Calculated properties

* MnV2O4 (space group Fd-3m): vdW-DF2 average volume per atom 11.5 Å^3/atom; vs experimental value: volume 11.04 Å³/atom (diffraction)
* pyrite-type NiS2 (space group Pa-3): BLYP average volume per atom 16.3 Å^3/atom; vs experimental value: volume 15.24 Å³/atom (135 K, diffraction)
* Ba2V2Te2O11 (space group P21/m): optB86b-vdW average volume per atom 16.1 Å^3/atom; vs experimental value: volume 16.18 Å³/atom (293 K, diffraction)
* sillenite Bi12GeO20: DFT-r2SCAN average volume per atom 16.1 Å^3/atom; vs experimental value: volume 15.82 Å³/atom (diffraction)
* rhombohedral K2Mg(CO3)2 (space group R-3m): r2SCANh average volume per atom 11.9 Å^3/atom
* stannite-type Cu2ZnGeSe4: revPBE average volume per atom 23.2 Å^3/atom; vs experimental value: volume 21.73 Å³/atom (diffraction)
* tetragonal Mn2Sb (space group P4/nmm): rev-vdW-DF2 average volume per atom 16.0 Å^3/atom; vs experimental value: volume 18.17 Å³/atom (diffraction)
* fluorite-type AuGa2: rev-vdW-DF2 average volume per atom 19.7 Å^3/atom; vs experimental value: volume 18.57 Å³/atom (diffraction)
* alpha-KNO3: PBE0 average volume per atom 16.5 Å^3/atom; vs experimental value: volume 15.96 Å³/atom (298 K, diffraction)
* tetragonal BaCuSeF (space group P4/nmm): r2SCAN-L average volume per atom 20.4 Å^3/atom
* D03 Fe3Ga: HSEsol average volume per atom 12.4 Å^3/atom; vs experimental value: Fe3Ga (Pm-3m): volume 12.67 Å³/atom (diffraction)
* TiBe12 (space group I4/mmm): LAK average volume per atom 8.6 Å^3/atom
* cubic Co3O4 (space group Fd-3m): DFT-PBEsol average volume per atom 9.1 Å^3/atom; vs experimental value: volume 9.37 Å³/atom (diffraction)
* CdCl2-type NiCl2: PBE+U average volume per atom 24.5 Å^3/atom; vs experimental value: volume 20.31 Å³/atom (diffraction)
* rhombohedral LaIr3 (space group R-3m): HSEsol average volume per atom 17.9 Å^3/atom
* Ba6BiB3S12 (space group P21/c): vdW-DF2 average volume per atom 27.9 Å^3/atom; vs experimental value: volume 25.68 Å³/atom (293 K, diffraction)